{"compound": "cubic AlSb", "lab value": "volume 28.86 Å³/atom (diffraction)", "method": "LDA", "V/N [Å³/atom]": 28.4}